Calculated properties

Experimentally, unstrained K3CO3F (R-3c) has a volume of 16.27 Å³/atom (diffraction).
Q: What does GGA-PBE give for K3CO3F (R-3c) (-2% biaxial strain in the (10-10) plane)?
A: The volume is 16.6 Å³ per atom.

Task: estimate the RPBE result for an atomically thin sheet of ordered FeSe0.5Te0.5.
Answer: net moment 0.92 μB per atom

In the lab, TaC (Fm-3m) shows a formation enthalpy of -35 kcal/mol, or -0.759 eV/atom (298 K).
Task: estimate the GGA-PBEsol result for B1 tantalum carbide.
Answer: energy of formation -0.67 eV per atom

Q: What does GGA-PBEsol give for CuZnO2 (P3m1) (remark: without LO-TO splitting)?
A: The top optical phonon is 481 cm⁻¹.